[DFT (r2SCAN)] Sc2PdGe (P21/m), (100) surface: work function Φ = 3.41 eV
[RPBE] Ba3Sn5 (Cmcm, #63), (111) facet: *OH adsorption energy ΔE from RPBE = -1.42 eV, *OOH adsorption energy ΔE from RPBE = 1.75 eV, OH adsorption energy minus OOH adsorption energy using the RPBE functional = -3.178 eV
[hybrid DFT (HSE06)] KNdTe4 (P4/nbm, #125) (remark: 4f moments left out): magnetic moment per atom = 0.00 μB per atom
[r²SCAN+rVV10] V4SiSe4S4 (F-43m, #216) (remark: the magnetic order is undecided): maximum atomic magnetic moment μ_max = 1.30 μB, Js = 0.00 T
[r²SCAN+rVV10, with faces that a learned potential relaxed and DFT didn't] RhGeTe4 (C2/m): formation energy of a 5 nm nanoparticle from MLIP-relaxed slabs (no DFT relaxation) = -0.130 eV/atom
[r²SCAN+rVV10] ZnAlSbTe (Pmn21, #31): ρ_calc = 4.95 g cm⁻³, energy above the convex hull of competing phases = 9 meV/atom, energy of cohesion = 3.04 eV/atom
[RPBE] ZrTaN (P4/nmm, #129), (001) facet: hydrogen adsorption energy calculated with the RPBE functional = 0.35 eV, oxygen adsorption energy calculated with the RPBE functional = -0.01 eV, DFT-RPBE ΔΔE_ads(H − O) = 0.36 eV
[G₀W₀@r²SCAN] Lu2PdO4 (Cmce, #64): G₀W₀/r²SCAN gap difference Eg(direct) − Eg(fundamental) = 0.07 eV
[DFT (r2SCAN)] Hf5CuPb3 (P63/mcm, #193), (11-20) facet: work function Φ = 4.21 eV
[r²SCAN+rVV10] CaLa2Se4 (I-42d, #122): formation energy from the elements = -2.35 eV/atom
[derived from HSE06, and from the study of self-trapping (r²SCAN, with the carrier's self-interaction removed), with any spin-orbit correction] ilmenite-type zinc metatitanate (R-3, #148): calculated energy gap, corrected for any spin-orbit coupling, minus the depth of the self-trapped electron state below the CBM = 3.46 eV
[DFT (r2SCAN)] ordered Hf0.75Ti0.25N (R-3m, #166): bulk elastic modulus = 277 GPa
[r²SCAN+rVV10] Rb3Bi2I6Br3 (P-3m1): volume = 43.0 Å³ per atom
[r²SCAN+rVV10] calcite-type indium orthoborate: ρ_calc = 5.54 g cm⁻³, energy of cohesion = 5.84 eV/atom
[DFT (PBEsol)] Co2Ta9S6 (P-62m, #189): shear modulus of elasticity = 60 GPa, E = 158 GPa
[DFT (r2SCAN)] Sr2NiRh2 (Cmce, #64): bulk elastic modulus = 69 GPa
[r²SCAN+U with independent particles and HSE06's gap, where absorption reaches 1 per μm] hexagonal CsMnF3 (P63/mmc), gap: HSE06, wavelength: 589, thickness: 500 (remark: 0.97 eV above the gap): absorption onset (α = 1 μm⁻¹) = 6.66 eV
[DFT (r2SCAN)] LaCoGeN (P4/nmm, #129): formation energy from the elements = -0.86 eV/atom
[hybrid DFT (HSE06)] In2Ti2O7 (Fd-3m, #227): calculated energy gap = 2.02 eV
[r²SCAN+U] Sr7Cu16TiO24 (C2) (remark: the magnetic order is undecided): maximum atomic magnetic moment μ_max = 0.60 μB, Js = 0.04 T, min(E_non-FM) − EFM = -94 meV per magnetic atom
[DD-RSH-CAM] wurtzite magnesium selenide (P63mc, #186), atoms: as cut: calculated fundamental gap at the DD-RSH-CAM level = 4.75 eV [observed: MgSe (zinc blende, F-43m): band gap 4.05 eV (300 K)]
[HSEsol] Rb8Na16Sb7PSe32 (I-42m, #121): magnetic moment per atom = 0.00 μB per atom
[r²SCAN+rVV10] zinc tetraphosphide (ZnP4) (P41212, #92): formation energy from the elements = -0.15 eV/atom
[DFT (r2SCAN)] Ti3Ni4Sb4 (I-42m, #121): formation energy from the elements = -0.63 eV/atom
[r²SCAN+U with the RPA's correction] Li2ZnW2O8 (P-1, #2), neutral vacancy on the oxygen sublattice: RPA-corrected oxygen vacancy formation energy = 5.47 eV
[DFT (r2SCAN)] Y4Ni3Zn (Pmm2, #25): elongation of the Wulff shape = 1.06, flatness of the minimum-surface-energy crystal shape = 1.16, percentage area of the main crystallographic form in the equilibrium habit = 32 %, weighted surface energy of the Wulff shape = 1.154 J m-2, ΔEf (5 nm particle) = -0.166 eV/atom, Wulff crystal sphericity = 0.92
[DFT (r2SCAN)] Fe2VSi (Fm-3m, #225): bulk elastic modulus = 209 GPa
[r²SCAN+rVV10] β-carborundum: shear modulus of elasticity = 203 GPa, E = 470 GPa [observed: shear modulus 192 GPa (zinc blende (3C, beta), quoted earlier experiment), Young's modulus 410 GPa (β, whisker)]
[r²SCAN+U] cobalt manganite (CoMn2O4) (I41/amd, #141) (remark: the magnetic order is undecided): magnetic moment per atom = 0.00 μB per atom [observed: CoMn2O4 (spinel): saturation moment per atom 0.014 μB (4 K)]
[DFT (r2SCAN)] Ag2MgSiTe4 (I-42m, #121): bulk elastic modulus = 44 GPa
[DFT (r2SCAN)] NiCu5 (Cmmm, #65): ρ_calc = 9.28 g cm⁻³, energy above the convex hull of competing phases = 14 meV/atom, energy of cohesion = 4.01 eV/atom, DOS at the Fermi level = 0.35 per eV per atom
[r²SCAN+rVV10] V6O11 (P-1), (102) surface: work function Φ = 4.92 eV